First-principles data

1. HfCrIn5 (space group P4/mmm): r²SCAN total DOS at the Fermi energy calculated with SOC 0.35 per eV per atom
2. MgNa$_2$O$_{12}$Si$_5$ (space group No. 13): r²SCAN shifted to the HSE06 gap refractive index n (λ → ∞) 1.62, electronic contribution to the dielectric constant 2.63, index of refraction at 589 nm 1.63, static electronic birefringence 0.010, birefringence at 589 nm 0.010, V$_d$ 85
3. Y$_3$Cu$_3$Sb$_4$ (yttrium copper antimonide) (space group No. 220): r²SCAN bulk modulus B$_0$ 82 GPa
4. Ba$_9$CN$_{10}$Nb$_2$O (space group No. 2): r²SCAN V/N 20.6 A^3/atom; vs measured: volume 20.44 Å³/atom (diffraction)